DFT results

| compound | space group | system | method | remark | result | lab value |
|---|---|---|---|---|---|---|
| monoclinic Ge8SnSe7 | Pm | middle pair | rVV10 | doubtful | binding energy E_b of the defect pair (negative for attraction) -0.890 eV | - |
| orthorhombic GaAlNP (110) surface | Pmc21 | 6.1 Å film | r²SCAN | - | calculated E_gap 2.76 eV | - |
| hexagonal NiSn | P63/mmc | - | HSE | doubtful: it includes the strain energy of another functional's geometry | formation energy -0.27 eV atom⁻¹ | NiSn (phase not stated): formation enthalpy = -62.7 kJ/mol (298 K) |
| Ta2Si | I4/mcm | Be substituting for Si, 1 in 8 | r²SCAN | - | substitutional energy 0.61 eV | - |
| rhombohedral KSmTe2 | R-3m | - | GGA-PBEsol | - | total magnetic moment per atom 1.25 μ_B/atom | - |
| wurtz-stannite Ag2CdSiS4 | - | Bi on the Si site, 1 in 4 | GGA-PBEsol | - | calculated largest eigenvalue gap in the neighborhood of the Fermi level 1.035 eV; calculated energy gap between occupied and unoccupied states 0.000 eV | undoped Ag2CdSiS4 (Pmn21): band gap = 2.56 eV (powder, diffuse reflectance) |
| Mg2Cd4Hg2AsTe7 | P1 | far pair | HSE | doubtful: it includes the strain energy of another functional's geometry | binding energy E_b of the defect pair (negative for attraction) -0.106 eV | - |
| hexagonal Mn3Sn | P63/mmc | - | GGA-PBEsol | - | average DOS within approximately ±0.4 eV of the Fermi level 1.248 states/eV per atom; degree of spin polarisation around E_F 30.04 %; largest local spin magnetic moment μ_spin 1.658 Bohr magnetons | ordered moment = 3 μB (for Mn, by neutron diffraction) |
| tetragonal BaCo2N2 | I4/mcm | - | PET-OMat-S (machine-learned potential) | - | formation energy -0.41 eV atom⁻¹ | - |
| trigonal NiPt (11-20) surface | P3m1 | 6.7 Å film | GGA-PBEsol | - | average DOS within approximately ±0.2 eV of the Fermi level 1.672 states/eV per atom; degree of spin polarisation around E_F -50.76 %; largest local spin magnetic moment μ_spin 0.894 Bohr magnetons | - |
| monoclinic SnGeSb4Te8 | C2/m | - | rev-vdW-DF2 | - | average volume per atom 31.8 Å^3/atom | - |
| trigonal Y3GeTe2 | P-3m1 | - | GGA-PBEsol | - | bulk elastic modulus 66 GPa | - |
| tetragonal PdNiP (100) surface | P4/nmm | 10.7 Å film | GGA-PBEsol | - | average DOS within approximately ±0.2 eV of the Fermi level 0.436 states/eV per atom | - |
| monoclinic Fe5Rh (100) surface | C2/m | 4.3 Å film | r2SCAN+rVV10 | doubtful: it includes the strain energy of another functional's geometry | γ_surf 2.88 J m-2 | - |
| tetragonal SrZn2AlSi | I4mm | neutral Al-site vacancy, 25-atom cell | r²SCAN | - | mean outward NN displacement Δr around the defect -0.014 Å; greatest distance moved by any host atom 0.092 Å | - |
| trigonal RbPbSbCl6 | P312 | neutral H interstitial, 27-atom cell | HSE | doubtful | calculated largest eigenvalue gap in the neighborhood of the Fermi level 1.923 eV | - |
| orthorhombic BaSeS | Cmcm | 2D form, 1 layer | optB86b-vdW | - | valence band maximum below the vacuum level 4.85 eV | - |
| Cs2NbBr2I4 | I4/mmm | neutral Cs vacancy, 36-atom cell | GGA-PBEsol | - | average DOS within approximately ±0.4 eV of the Fermi level 0.743 states/eV per atom | - |
| NbAu2Ag | - | (110) film, about 8 Å thick, with Li for the outermost Ag | r²SCAN | doubtful | average DOS within approximately ±0.2 eV of the Fermi level 0.867 states/eV per atom | - |
| monoclinic TiHf2TaSe8 | P2/m | Bi on the Hf site (site 1 of 2), 1 in 4 | r2SCAN+D3(BJ)-ATM | - | average DOS within approximately ±0.4 eV of the Fermi level 0.445 states/eV per atom | - |
| rhombohedral Y4PdAg2Ga | R-3m | - | HISS | - | calculated E_gap 0.00 eV | - |
| tetragonal Pb4GeTe5 (110) surface | I4 | 7.1 Å film | GGA-PBEsol | - | calculated E_gap 1.06 eV | - |
| GeS | - | N on the S site in a sheet, 3.7% N | r²SCAN | doubtful: a missing or small moment may come from starting with too little spin, or none | work function φ 6.11 eV | - |
| rhombohedral KBa2TlI6 | R3 | neutral Ba-site vacancy (site 2 of 2), 30-atom cell, from the pure elements | r2SCAN+D3(BJ) | doubtful: it includes the strain energy of another functional's geometry | E_form 7.09 eV | - |
| orthorhombic Rb2Cu2STe | Amm2 | neutral Cu-on-Te antisite, 36-atom cell | r2SCAN+D4 | - | cell spin magnetic moment 1 Bohr magnetons; largest local spin magnetic moment μ_spin 0.110 Bohr magnetons | - |
| tetragonal CoNi2Cu (100) surface | I4/mmm | 5.2 Å film | GGA-PBEsol | - | average DOS within approximately ±0.2 eV of the Fermi level 1.390 states/eV per atom; degree of spin polarisation around E_F -77.36 %; largest local spin magnetic moment μ_spin 1.914 Bohr magnetons | - |
| monoclinic PtIBrCl | C2 | - | GGA-PBEsol | - | ΔH_mix relative to PtI2Br (C2/c) and PtBrCl2 (C2/c) 5.692 meV/atom | - |
| BeAg2SnS4 | I-42m | - | r2SCAN+SOC | - | average electron effective mass 0.20 m₀ | - |
| monoclinic Ta2W2Se7Te | Pm | neutral Te-on-Ta antisite (next to 6 Se), 24-atom cell | r2SCAN+rVV10 | - | mean outward NN displacement Δr around the defect 0.145 Å; greatest distance moved by any host atom 0.229 Å | - |
| orthorhombic SrCaGa2 (010) surface | Amm2 | 8.2 Å film | r²SCAN | doubtful: it includes the strain energy of another functional's geometry | γ_surf 0.71 J m-2 | - |
| tetragonal SrNbIr | P4/nmm | - | MS-PBEl | - | average DOS within approximately ±0.2 eV of the Fermi level 0.764 states/eV per atom | - |
| tetragonal CaPtCuGa2 (100) surface | I-4m2 | 4.1 Å film | GGA-PBEsol | - | γ_surf 1.04 J m-2 | - |